First-principles data

According to TPSS, TaSn2 (I4/mcm) has an electronic density of states near the Fermi level (within about 0.4 eV) of 0.563 states/eV per atom.

According to DFT-r2SCAN, orthorhombic BaMn2Sb2 (Fmmm, no. 69) (remark: doubtful: it relaxed to a cell whose proportions differ from the given one's by over 8%) has an electronic density of states near the Fermi level (within about 0.4 eV) of 0.562 states/eV per atom, a spin polarisation near the Fermi level of -42.00 % and a maximum local spin moment of 4.266 Bohr magnetons. Experiment gives BaMn2Sb2 (tetragonal ThCr2Si2-type, I4/mmm) an ordered moment of 3.83 μB (single crystal, for Mn, 6 K, single-crystal neutron diffraction).

According to DFT-PBEsol, orthorhombic La3O2Sn (Fmmm, no. 69) has an electronic density of states near the Fermi level (within about 0.4 eV) of 0.450 states/eV per atom.

According to DFT (LDA), CdMnSn (P4/nmm) (remark: not the ground state) has an electronic density of states near the Fermi level (within about 0.4 eV) of 0.673 states/eV per atom and a maximum local spin moment of 3.823 Bohr magnetons.

According to r2SCAN-L, tetragonal MnPt7 (I4/mmm, no. 139) has an electronic density of states near the Fermi level (within about 0.4 eV) of 1.086 states/eV per atom and a maximum local spin moment of 4.087 Bohr magnetons.

At the DFT-PBEsol level, tetragonal Ag4Al2Gd5Y (I4/mmm, no. 139) shows an electronic density of states near the Fermi level (within about 0.4 eV) of 1.274 states/eV per atom, a spin polarisation near the Fermi level of -32.35 %, a GH of 27.20 GPa, a Young's modulus (Voigt–Reuss–Hill average) of 71.85 GPa, a Γ-point frequency of the computational cell's topmost phonon branch of 241.9 cm⁻¹ and a maximum local spin moment of 7.090 Bohr magnetons.

According to DFT-PBEsol, LaFeCo2 (C2/m) (remark: doubtful: it relaxed to a cell whose proportions differ from the given one's by over 8%) has an electronic density of states near the Fermi level (within about 0.4 eV) of 1.083 states/eV per atom, a spin polarisation near the Fermi level of -29.16 %, a Γ-point frequency of the computational cell's topmost phonon branch of 296.2 cm⁻¹ and a maximum local spin moment of 1.751 Bohr magnetons.

According to DFT-HSE06, monoclinic Ag4AuIn (P2/m, no. 10) has an electronic density of states near the Fermi level (within about 0.4 eV) of 0.272 states/eV per atom.

According to HISS, orthorhombic AlAs3Ga2 (F222, no. 22) has an electronic density of states near the Fermi level (within about 0.4 eV) of 0.268 states/eV per atom.

According to PBEsol+SOC, monoclinic CrFeMn2Zr2 (C2/m, no. 12) (remark: doubtful) has an electronic density of states near the Fermi level (within about 0.4 eV) of 1.016 states/eV per atom, a maximum local spin moment of 1.988 Bohr magnetons and a largest magnitude of the atomic orbital moment μL of 0.038 Bohr magnetons.

At the DFT-r2SCAN level, orthorhombic Ge2HfNbTa2 (Cmcm, no. 63) (at 10 GPa) shows an electronic density of states near the Fermi level (within about 0.4 eV) of 0.390 states/eV per atom.

According to DFT-HSE06, tetragonal Cu4Ni (I4/m, no. 87) has an electronic density of states near the Fermi level (within about 0.4 eV) of 0.296 states/eV per atom.

At the PBEsol+SOC level, cubic AlFeO2Sr6 (Fm-3m, no. 225) shows an electronic density of states near the Fermi level (within about 0.4 eV) of 0.967 states/eV per atom, a maximum local spin moment of 2.732 Bohr magnetons and a largest magnitude of the atomic orbital moment μL of 0.185 Bohr magnetons.

According to r2SCAN+D3(BJ), triclinic AlIn2Sr2Zn (P1, no. 1) has an electronic density of states near the Fermi level (within about 0.4 eV) of 0.353 states/eV per atom.

According to SG4, Pd6Cu2AgZn3 (P-1) has an electronic density of states near the Fermi level (within about 0.4 eV) of 0.456 states/eV per atom and an E_mix (ref. Pd2CuZn and Pd2AgZn, both C2/m) of 4.667 meV atom⁻¹.

At the OFR2 level, tetragonal Mo2NiPdTi8 (I4/mmm, no. 139) shows an electronic density of states near the Fermi level (within about 0.4 eV) of 1.341 states/eV per atom.

According to GAM, cubic AgAuCaIn (F-43m, no. 216) has an electronic density of states near the Fermi level (within about 0.4 eV) of 0.417 states/eV per atom and an E_mix (ref. CaAg2In and CaAu2In, both Fm-3m) of -3.429 meV atom⁻¹.

At the DFT-r2SCAN level, monoclinic CN2O3Y6 (C2/m, no. 12) shows an electronic density of states near the Fermi level (within about 0.4 eV) of 0.197 states/eV per atom, a Γ-point frequency of the computational cell's topmost phonon branch of 534.6 cm⁻¹ and an E_mix (ref. Y2NO and Y2CO, both R-3m) of -31.94 meV atom⁻¹.

According to AM05, monoclinic Al2As2GaN (Cm, no. 8) has an electronic density of states near the Fermi level (within about 0.4 eV) of 0.097 states/eV per atom.

At the DFT-PBEsol level, orthorhombic InLa2Rh4Zn5 (Cmmm, no. 65) shows an electronic density of states near the Fermi level (within about 0.4 eV) of 0.578 states/eV per atom, a GH of 39.77 GPa, a Young's modulus (Voigt–Reuss–Hill average) of 107.4 GPa, a Γ-point frequency of the computational cell's topmost phonon branch of 262.4 cm⁻¹, a ν (Hill average) of 0.350 and a polycrystalline longitudinal sound velocity of 4.421 km s⁻¹.

According to DFT-HSE06, cubic AlMo6Sn (Pm-3, no. 200) has an electronic density of states near the Fermi level (within about 0.4 eV) of 0.392 states/eV per atom.

According to DFT-PBEsol, tetragonal Al2Co3Fe3V4 (I4/mmm, no. 139) has an electronic density of states near the Fermi level (within about 0.4 eV) of 1.013 states/eV per atom, a spin polarisation near the Fermi level of 29.56 %, a GH of 92.56 GPa, a Young's modulus (Voigt–Reuss–Hill average) of 243.2 GPa, a Γ-point frequency of the computational cell's topmost phonon branch of 373.6 cm⁻¹ and a maximum local spin moment of 1.242 Bohr magnetons.

At the DFT-HSE06 level, hexagonal Cd3La2Zn (P-6m2, no. 187) shows an electronic density of states near the Fermi level (within about 0.4 eV) of 0.677 states/eV per atom, a GH of 24.35 GPa, a Young's modulus (Voigt–Reuss–Hill average) of 62.16 GPa, a Γ-point frequency of the computational cell's topmost phonon branch of 144.3 cm⁻¹, an E_mix (ref. LaCd2 and LaZn2, both P6/mmm) of 15.42 meV atom⁻¹ and a ν (Hill average) of 0.276.

At the DFT-PBEsol level, orthorhombic AgPSe (Pnma, no. 62) shows an electronic density of states near the Fermi level (within about 0.4 eV) of 0.162 states/eV per atom, a GH of 16.49 GPa, a Young's modulus (Voigt–Reuss–Hill average) of 45.23 GPa, a ν (Hill average) of 0.371, a polycrystalline longitudinal sound velocity of 3.831 km s⁻¹ and a transverse acoustic velocity vT in polycrystalline form of 1.734 km s⁻¹.

According to AM05+SOC, hexagonal B2Hf has an electronic density of states near the Fermi level (within about 0.4 eV) of 0.097 states/eV per atom.

According to HSEsol, hexagonal Ni3Ta4 (P6/mmm, no. 191) has an electronic density of states near the Fermi level (within about 0.4 eV) of 0.652 states/eV per atom and a Γ-point frequency of the computational cell's topmost phonon branch of 337.6 cm⁻¹.

At the r2SCAN+SOC level, trigonal Al8La3Y (P3m1, no. 156) shows an electronic density of states near the Fermi level (within about 0.4 eV) of 0.559 states/eV per atom.

According to r2SCAN+D3(BJ), PtPdTe3S (Cm) has an electronic density of states near the Fermi level (within about 0.4 eV) of 0.421 states/eV per atom and a Γ-point frequency of the computational cell's topmost phonon branch of 248.6 cm⁻¹.

At the DFT-HSE06 level, WCdAl2 (I4/mmm) shows an electronic density of states near the Fermi level (within about 0.4 eV) of 0.076 states/eV per atom and a Γ-point frequency of the computational cell's topmost phonon branch of 351.2 cm⁻¹.

According to DFT (LDA), tetragonal Fe2GeSiY (I4mm, no. 107) has an electronic density of states near the Fermi level (within about 0.4 eV) of 0.946 states/eV per atom.

At the r2SCAN+rVV10 level, Fe4CoNiB4 (C2/m) shows an electronic density of states near the Fermi level (within about 0.4 eV) of 0.580 states/eV per atom, a spin polarisation near the Fermi level of -41.57 % and a maximum local spin moment of 2.388 Bohr magnetons.

At the DFT-PBEsol level, tetragonal PScY (I4/mmm, no. 139) shows an electronic density of states near the Fermi level (within about 0.4 eV) of 1.133 states/eV per atom.